At the r2SCAN+D3(BJ) level, the gold bismuth fluoride AuBi2F12 (No. 2) shows a N(E) within ~0.4 eV of E_F of 0.172 states/eV per atom.
According to optB88-vdW, Ir5In3 (Cmmm) has a N(E) within ~0.4 eV of E_F of 0.956 states/eV per atom.
At the r²SCAN level, the Mo_{Pd}^× defect (next to 2 Mg, 2 Mo and 8 Pd) in MgMoPd6 intermetallic (No. 123) (32-atom supercell) shows a N(E) within ~0.4 eV of E_F of 0.583 states/eV per atom.
At the r2SCAN+SOC level, Hf substituting for Zr (11-fold site) in Zr6Bi2As (P31m) (1 in 18) (remark: doubtful: it includes the strain energy of another functional's geometry) shows a ΔE_sub of 0.48 eV.
According to r²SCAN, MgAg2GeSe4 (No. 82) has a formation energy of -0.55 eV atom⁻¹.
According to r2SCAN+rVV10, Sb8TeSe2 (No. 12) has an a-axis length of 7.348 Å, a lattice parameter b of 4.263 Å, a cell parameter along the c axis of 21.23 Å, a mass per unit volume of 6.331 g/cm3, a mean nearest-neighbour distance of 2.905 Å and an average distance between Te and its 3 nearest neighbours of 3.153 Å.
At the LDA level, Ta2Mo2SSe6I (No. 8) (dopants on mutually distant sites) (remark: doubtful: the average over energy may be far from the value at the Fermi level itself, and can even change the other way) shows a N(E) within ~0.4 eV of E_F of 0.375 states/eV per atom.
At the r²SCAN level, the (110) face of cadmium germanium nitride (CdGeN2) (No. 122) (3.5-Å-thick slab) shows an EA of 4.02 eV.
At the HISS level, the (100) surface of BaMg2O3 (Immm) (7.1 Å film) shows a theoretical direct band gap of 4.595 eV.
At the PBEsol level, BaMnPF (P4/nmm) shows an atomic volume of 18.2 Å³ per atom. As measured, it has a volume of 20.75 Å³/atom (293 K, diffraction).
At the LDA level, an isolated sheet of ZrMo2Se4Te2 (No. 8) (1-layer) (remark: doubtful) shows an EA of 5.16 eV.
According to r²SCAN, a substitutional Zn impurity at the B site in B₂CS (I4̄2d, #122) (1 of 32 replaced) has an a-axis length of 4.176 Å, a cell parameter along the c axis of 8.256 Å, an average bond length at the dopant site (2 nearest neighbors) of 1.933 Å and a volume change per atom of 2.017 %.
According to SOGGA, Ti2Co3Ir3 intermetallic (No. 166) has a N(E) within ~0.4 eV of E_F of 1.108 states/eV per atom, a G_VRH of 153.0 GPa, a Young's modulus (Voigt–Reuss–Hill average) of 390.0 GPa, an elastic stiffness constant C11 of 546.2 GPa, an elastic stiffness constant C12 of 184.8 GPa and an elastic stiffness constant C13 of 142.4 GPa.
At the PBEsol level, a cristobalite-type germanium(IV) oxide(001) slab (No. 92) (9.0-Å-thick slab) shows a surface energy σ of 1.55 J/m2.
According to PBEsol+DMFT, hexagonal iron monogermanide has a theoretical band-gap energy of 0.00 eV. In experiments on it, the band gap is 0 eV (hexagonal kagome (CoSn type), metallic, no gap).
According to PBEsol, the (100) surface of Ti3Pd7 (C2/m) (20.6 Å film) (remark: doubtful: the average over energy may be far from the value at the Fermi level itself, and can even change the other way) has a N(E) within ~0.2 eV of E_F of 0.761 states/eV per atom.
According to PET-OMat-S (machine-learned potential), an anticotunnite dimagnesium silicide(010) slab (6.3-Å-thick slab) has a surface energy σ of 0.88 J/m2.
According to PET-OMAD-S (machine-learned potential), Pt8Ag3PdGe4 (Cm) has an atomic volume of 15.4 Å³ per atom.
According to PBEsol, SrCaGe (P-62m) has an atomic volume of 29.7 Å³ per atom. In experiments on SrCaGe (Pnma), the volume is 30.77 Å³/atom (diffraction).
At the r²SCAN level, the (0001) face of Mn2PtNi9 intermetallic (No. 164) (6.1-Å-thick slab) shows a N(E) within ~0.2 eV of E_F of 1.028 states/eV per atom, a spin polarisation near the Fermi level of -58.92 % and a largest single-site spin moment (m_max) of 3.962 μ_B.
According to HSE06, La4MgIn3 intermetallic (No. 166) (remark: doubtful: it includes the strain energy of another functional's geometry) has a formation energy of -0.55 eV atom⁻¹.
According to PBEsol, Rb5TlCl2Br4 (No. 8) has an isotropic aggregate V_S of 1.398 km s⁻¹ and an elastic-constant Debye temperature T_D of 138.8 K.
At the r²SCAN level, Ti3Ni2Au3 intermetallic (No. 189) shows a N(E) within ~0.4 eV of E_F of 0.790 states/eV per atom.
According to LDA, a (001)-oriented film of iridium nickel oxide IrNiO4 (slab thickness of about 10 Å, indexed in the ordered cell, O atoms nearest the surface replaced with S) has a N(E) within ~0.2 eV of E_F of 0.673 states/eV per atom.